formula; space group; functional; calculated band-gap energy [eV]; measured
Rb₂Mg₃Mo₆O₁₆; P3̄m1; HSE06; 2.83; -
Zn₄PS₂Br; I4̄2m; HSE06; 2.66; -
ZrTiFeNiSb2; R3m; HSE06; 1.45; -
Ni₃V₂O₈ (nickel orthovanadate); R3̄m; HSE06; 4.17; Ni3V2O8 (Kagome staircase, Cmce): band gap = 2.29 eV (single crystal, 300 K, optical absorption)